{"compound": "Sn2Ge3Te5", "space_group": "Cm, No. 8", "method": "PET-MAD-S 1.6 (machine-learned potential)", "heat of formation [eV atom⁻¹]": -0.12}
{"compound": "V2NiS4(001) slab", "space_group": "C2/m, No. 12", "system": "5.2 Å film", "method": "PBEsol+DMFT", "computed bandgap energy [eV]": 0.00}
{"compound": "GaV8C4", "space_group": "P-1, No. 2", "system": "neutral missing C atom (site 2 of 2), 26-atom cell, from the pure elements", "method": "LDA", "remark": "doubtful: it includes the strain energy of another functional's geometry", "formation energy E_f [eV]": 2.81}
{"compound": "Ni2Zn10Ag15Au6", "space_group": "Cm, No. 8", "system": "close pair", "method": "r²SCAN", "cell parameter a [Å]": 9.131, "lattice parameter b [Å]": 11.89, "length of lattice vector c [Å]": 9.875, "minimum distance between the two nickel atoms [Å]": 2.661}
{"compound": "Ga3NiSr", "space_group": "I4mm, No. 107", "method": "PBEsol", "electronic density of states near the Fermi level (within about 0.4 eV) [states/eV per atom]": 0.510, "Hill-averaged shear modulus G_H [GPa]": 36.35, "Hill Young's modulus E_H [GPa]": 93.54, "C11 [GPa]": 125.3, "C12 [GPa]": 25.70, "C13 [GPa]": 61.01}
{"compound": "elemental silver", "space_group": "Fm-3m, No. 225", "system": "substitutional Pb, 1 in 27", "method": "PBEsol", "remark": "doubtful", "electronic density of states near the Fermi level (within about 0.4 eV) [states/eV per atom]": 0.282}
{"compound": "NiTiGeSi(100) slab", "space_group": "Pmn2_1, No. 31", "system": "7.7 Å film", "method": "MS1", "electronic density of states near the Fermi level (within about 0.2 eV) [states/eV per atom]": 0.453}
{"compound": "AuFr4Cl3", "space_group": "Cmmm, No. 65", "method": "r²SCAN", "cell parameter a [Å]": 10.22, "lattice parameter b [Å]": 14.42, "length of lattice vector c [Å]": 5.087}
{"compound": "Pd4Ca4AsP3", "space_group": "Fmm2, No. 42", "method": "SOGGA", "computed bandgap energy [eV]": 0.00}
{"compound": "YSc3In2N6", "space_group": "C2", "system": "neutral Sc vacancy (site 3 of 3), 36-atom cell", "method": "r²SCAN", "average outward displacement of the defect's nearest neighbors [Å]": 0.168, "maximum change in position of a host atom [Å]": 0.197}
{"compound": "InIr2Mg", "space_group": "Fm-3m, No. 225", "system": "Cd on the Mg site, 1 in 8", "method": "r²SCAN", "cell parameter a [Å]": 6.329, "average distance from the dopant site to its 8 nearest neighbors [Å]": 2.763, "atomic volume change ΔΩ/Ω_0 [%]": 0.661}
{"compound": "ScY2H3I6", "space_group": "Cm, No. 8", "method": "PET-OMat-S+D3(BJ) (machine-learned potential)", "Hill-averaged shear modulus G_H [GPa]": 16.77, "Hill Young's modulus E_H [GPa]": 42.58, "highest phonon frequency at q = 0 for the cell used in the calculation [cm⁻¹]": 1014, "ScHI2–YHI2 mixing energy (R3m endmembers as reference) [meV/atom]": 6.252, "isotropic Poisson ratio (VRH)": 0.269}
{"compound": "WPd2", "space_group": "Immm", "method": "HSE06", "electronic density of states near the Fermi level (within about 0.2 eV) [states/eV per atom]": 0.427, "⟨v_F⟩ [10⁵ m/s]": 6.515}
{"compound": "Cs2Zn2STe2", "space_group": "C2/m", "system": "(110) surface, 12.4 Å film", "method": "HISS+SOC", "electron affinity (EA) [eV]": 1.18}
{"compound": "AgSbTe2", "space_group": "I41/amd", "system": "Pb substituting for Sb, 1 in 8", "method": "r²SCAN", "remark": "doubtful: the k-mesh, or the interpolation on it, may be too coarse", "cell parameter a [Å]": 8.661, "length of lattice vector c [Å]": 12.15}
{"compound": "VNi5", "space_group": "C2/m", "system": "(110) surface, 6.3 Å film", "method": "PBEsol", "electronic density of states near the Fermi level (within about 0.2 eV) [states/eV per atom]": 1.147}
{"compound": "HgTi2Cl4", "space_group": "C2/m, No. 12", "system": "Br on the Cl site (site 2 of 2), 25% Br", "method": "HSEsol", "computed widest gap in the density of states around E_F [eV]": 0.721, "computed ε(lowest unoccupied) − ε(highest occupied) [eV]": 0.721}
{"compound": "NaFrH2(100) slab", "space_group": "P4/nmm, No. 129", "system": "9.0 Å film", "method": "MS-PBEl", "electron affinity (EA) [eV]": 0.72}
{"compound": "WNb5C2N4", "space_group": "P3m1, No. 156", "system": "neutral missing C atom (next to 6 Nb), 48-atom cell, from the pure elements", "method": "r²SCAN+D3(BJ)-ATM", "formation energy E_f [eV]": 2.16}
{"compound": "Mn3ScS4", "space_group": "Pm-3m, No. 221", "method": "PET-OMat-S (machine-learned potential)", "remark": "not the ground state", "compression modulus [GPa]": 72}
{"compound": "Zn5Mg2O7", "space_group": "C2/m, No. 12", "system": "In on the Zn site (site 1 of 3), 1 in 15", "method": "r²SCAN+D3(BJ)-ATM", "computed widest gap in the density of states around E_F [eV]": 2.039, "computed ε(lowest unoccupied) − ε(highest occupied) [eV]": 0.000}
{"compound": "V2Ti4C3N3", "space_group": "P3m1, No. 156", "method": "r²SCAN", "cell parameter a [Å]": 2.987, "length of lattice vector c [Å]": 14.63}
{"compound": "In3Pd12Co", "space_group": "P4/mmm, No. 123", "system": "neutral missing Pd atom (site 5 of 5), 32-atom cell", "method": "PBEsol", "electronic density of states near the Fermi level (within about 0.4 eV) [states/eV per atom]": 0.889, "spin polarization around the Fermi energy [%]": -21.20, "net magnetic moment of the simulation cell (spin only) [μB]": 5.959, "maximum local spin moment [μB]": 2.076}
{"compound": "AlZn4Pd3La2", "space_group": "P-4m2, No. 115", "system": "neutral missing Pd atom (5-fold site), 30-atom cell", "method": "HSEsol", "electronic density of states near the Fermi level (within about 0.4 eV) [states/eV per atom]": 0.450}
{"compound": "1T-PdS2", "space_group": "P-3m1", "lab value": "PdS2 (Pbca): volume = 18.99 Å³/atom (diffraction)", "method": "r²SCAN+D3(BJ)", "mean atomic volume [A^3/atom]": 17.4}
{"compound": "Sn2Ge3SeTe4(11-20) slab", "space_group": "R3m, No. 160", "system": "8.7 Å film", "method": "LDA", "electron affinity (EA) [eV]": 4.28}
{"compound": "ZnRhZrMg(110) slab", "space_group": "F-43m, No. 216", "system": "6.8 Å film", "method": "r²SCAN-L", "remark": "doubtful: it includes the strain energy of another functional's geometry", "specific surface energy [J m⁻²]": 1.38}
{"compound": "FeSc3C4(010) slab", "space_group": "Immm, No. 71", "system": "4.3 Å film", "method": "PBEsol", "magnetic moment per atom [Bohr magnetons per atom]": 0.00}
{"compound": "HfTi4C5", "space_group": "R-3m", "method": "GAM", "electronic density of states near the Fermi level (within about 0.4 eV) [states/eV per atom]": 0.175}
{"compound": "NiCaPN(100) slab", "space_group": "P4/nmm, No. 129", "system": "9.0 Å film", "method": "HSEsol", "remark": "doubtful: it includes the strain energy of another functional's geometry", "specific surface energy [J m⁻²]": 1.41}
{"compound": "GeSi4C2", "space_group": "Cm, No. 8", "system": "As on the Si site (site 5 of 8), 1 in 24", "method": "LDA", "remark": "doubtful: it includes the strain energy of another functional's geometry", "substitution energy [eV]": 0.23}
{"compound": "Hg3SSe2(010) slab", "space_group": "Cc, No. 9", "system": "12.8 Å film", "method": "HSE06", "computed minimum direct band gap [eV]": 0.989}